Task: estimate the r²SCAN result for chalcopyrite copper aluminum selenide (remark: without LO-TO splitting).
Answer: highest zone-center phonon 367 cm-1

Q: What does PET-OMat-S (machine-learned potential) give for trigonal MoSi2C3 (P3m1) (remark: without LO-TO splitting)?
A: The highest zone-center phonon is 800 cm-1.

Q: What does r²SCAN give for trigonal MgCu2Se2 (P-3m1) (remark: without LO-TO splitting)?
A: The highest zone-center phonon is 240 cm-1.

Task: estimate the GGA-PBEsol result for tetragonal Ce4Mn4SiGe3 (I4mm) (at 10 GPa) (remark: without LO-TO splitting).
Answer: highest zone-center phonon 393 cm-1

Q: What does MACE-MPA-0 (machine-learned potential) give for HfZrRh4 (F-43m) (remark: without LO-TO splitting)?
A: The highest zone-center phonon is 313 cm-1.

Q: What does GGA-PBEsol give for triclinic AlGa3Te6 (P1) (remark: without LO-TO splitting)?
A: The highest zone-center phonon is 336 cm-1.

Q: What does EAM (force field) give for tetragonal TiTa5Pt2 (P-4m2) (remark: without LO-TO splitting)?
A: The highest zone-center phonon is 329 cm-1.

Q: What does r²SCAN give for rhombohedral Y4Te3 (R-3m) (remark: without LO-TO splitting)?
A: The highest zone-center phonon is 182 cm-1.

Q: What does GGA-PBEsol give for ZnTe (P6422) (+2.4% biaxial strain in the (11-20) plane) (remark: without LO-TO splitting)?
A: The highest zone-center phonon is 187 cm-1.
Experimentally, unstrained ZnTe (zinc blende, F-43m) has a highest zone-centre phonon of 177 cm⁻¹ (single crystal, 300 K, off-resonance Raman).

Task: estimate the HSE result for tetragonal RbFeSe2 (I-4m2) (remark: not the ground state; doubtful: it relaxed to a cell whose proportions differ from the given one's by over 8%; without LO-TO splitting).
Answer: highest zone-center phonon 260 cm-1

Task: estimate the r²SCAN result for cubic TiTaNbAl (F-43m) (remark: without LO-TO splitting).
Answer: highest zone-center phonon 310 cm-1

Task: estimate the HSE result for cubic Gd3AlC (Pm-3m) (remark: without LO-TO splitting).
Answer: highest zone-center phonon 262 cm-1

Q: What does PET-MAD-S 1.6 (machine-learned potential) give for Ba4N2HCl (R-3m) (remark: without LO-TO splitting)?
A: The highest zone-center phonon is 732 cm-1.

Q: What does GGA-PBEsol give for Mg3SnS4 (P4/mmm) (remark: without LO-TO splitting)?
A: The highest zone-center phonon is 304 cm-1.

Task: estimate the GGA-PBEsol result for tetragonal In2AsN (P4/mmm) (at 6 GPa) (remark: without LO-TO splitting).
Answer: highest zone-center phonon 284 cm-1

Task: estimate the MACE-MPA-0 (machine-learned potential) result for monoclinic Nb2WO8 (Cm) (remark: without LO-TO splitting).
Answer: highest zone-center phonon 882 cm-1